First-principles data

compound	symmetry	system	theory	calculated electronic band gap [eV]	experiment
rutile molybdenum(IV) oxide	P42/mnm, No. 136	+2.4% shear strain between [110] and [001]	vdW-DF	0.00	-
trigonal Nb6C2N	P312, No. 149	-	GGA-PBEsol	0.00	-
cubic BeZn3Se4	P-43m, No. 215	-	HSE	3.00	-
rhombohedral Ge5SSe2Te2	R3m, No. 160	-	GGA-PBEsol	0.23	-
monoclinic ZrTi2SnS8	P2/m, No. 10	+1.5% biaxial strain in the (001) plane	HSE06+D3(BJ)	0.61	-
rhombohedral Al6BAs7	R3m, No. 160	-	TASK	0.90	-
orthorhombic SrZn2O3	Immm, No. 71	-	HSE	2.94	-
rhombohedral MgCd2ZnTe4	R3m, No. 160	-	r2SCAN+D4	1.39	-
tetragonal Mo2Si	I4/mcm, No. 140	-	HISS	0.00	-
monoclinic CaPtAs2O8	C2/m, No. 12	-	HSE	3.29	-
orthorhombic Hg4Se3Te	Amm2, No. 38	-	HSE	0.00	-
tetragonal ScAgS2	P-421m, No. 113	-	HSE	1.69	-
chalcopyrite silver indium ditelluride	-	-2.4% biaxial strain in the (100) plane	evGW0@r2SCAN	0.93	unstrained AgInTe2 (I-42d): band gap = 0.96 eV
trigonal Be2CdZnS4	P3m1, No. 156	-	HSE	2.99	-
monoclinic CsLiSnBr4Cl2	C2, No. 5	-	rSCAN	2.64	-
cubic Zn7P	Fm-3m, No. 225	-	r²SCAN	0.00	-
B1 aluminium nitride	-	-1% biaxial strain in the (110) plane	PBEsol+D3	4.45	unstrained AlN (adamantine, P63mc): band gap = 6.2 eV (300 K)
orthorhombic MgLa2	Cmcm, No. 63	-0.5% biaxial strain in the (001) plane	r2SCAN+D3(BJ)	0.00	-
VFeB2	Amm2	at 10 GPa	SOGGA11	0.00	-
tetragonal In2AlAsSb2	I-4m2, No. 119	+3% biaxial strain in the (001) plane	HSE	0.43	-
rhombohedral Ba2AgAs	R3m, No. 160	on the lattice of Ba2AgP	SOGGA11-X	2.32	-
rhombohedral SnZnS2	R3m, No. 160	+1.5% biaxial strain in the (0001) plane	HSE	1.60	-
WRu3Si2	P4/mmm	-	PBEsol+DMFT	0.00	-
orthorhombic MoCrB2	Amm2, No. 38	-	r²SCAN	0.00	-